BaNiF4 (Cmc21): calculated and measured properties

Volume: lab: 14.59 Å³/atom (296 K, diffraction) | calculated: r2SCAN+D3 14.29 Å³/atom; r2SCAN0 14.39 Å³/atom; r2SCAN+D4 14.35 Å³/atom; DFT (r2SCAN) 14.46 Å³/atom; RPBE 16.14 Å³/atom; revPBE 15.91 Å³/atom; PBE0 14.84 Å³/atom; DFT-PBE 15.17 Å³/atom; DFT (LDA) 13.31 Å³/atom; r2SCAN+U 14.59 Å³/atom; r2SCAN+rVV10 14.13 Å³/atom; hybrid DFT (HSE06) 14.87 Å³/atom; B3LYP 15.28 Å³/atom; DFT-PBEsol 14.26 Å³/atom
Néel temperature: lab: 70 K (BaMnF4 type, antiferromagnetic order below this temperature, magnetic susceptibility) | calculated: r2SCAN+U 45 K; r2SCAN linear response, Monte Carlo 70 K; r2SCAN+U fit to orders, Monte Carlo 44 K
Polarization: lab: 6.7 μC/cm² (spontaneous polarisation) | calculated: r2SCAN+U 8 μC/cm²; r2SCAN, at 0 K, by one route 7.1 μC/cm²